[r2SCAN meta-GGA] ErCoB2 (space group Pnma): volume = 11.1 Å³ per atom
[r2SCAN+rVV10] CsPbF3 (space group P4mm): volume = 21.9 Å³ per atom [lab value: CsPbF3 (Pm-3m): volume 22.12 Å³/atom (diffraction)]
[r2SCAN meta-GGA] KNaGa2BiSb7 (space group Pmn2_1): energy of formation = -0.26 eV per atom
[r2SCAN meta-GGA] NaGeSi5 (space group Pnma): volume = 19.4 Å³ per atom